DFT results

Crystal & Space group & System & Method & Remark & Result & observed \\
\hline
orthorhombic Ag3Sn & - & +1.6% uniaxial deformation along [001] & GGA-PBE & - & lattice parameter along the a axis 4.874 angstrom; cell parameter along the b axis 6.027 angstrom; length of lattice vector c 5.303 angstrom; crystallographic density Dx 9.431 g cm⁻³; average distance from each atom to its closest neighbor 2.989 angstrom; minimum distance from Sn to its nearest neighbors 3.006 angstrom & Ag3Sn (Pmmn): a = 4.78, b = 5.968, c = 5.184 Å (diffraction, on the paper's own axes); unstrained Ag3Sn (Pmmn): density = 9.83 g/cm³ (aged filings) \\
CrFe4 & C2/m & +2.4% uniaxial deformation along [001] & GGA-PBEsol & doubtful & lattice parameter along the a axis 11.50 angstrom; cell parameter along the b axis 3.934 angstrom; length of lattice vector c 2.477 angstrom; crystallographic density Dx 8.247 g cm⁻³; average distance from each atom to its closest neighbor 2.415 angstrom; minimum distance from Cr to its nearest neighbors 2.417 angstrom & - \\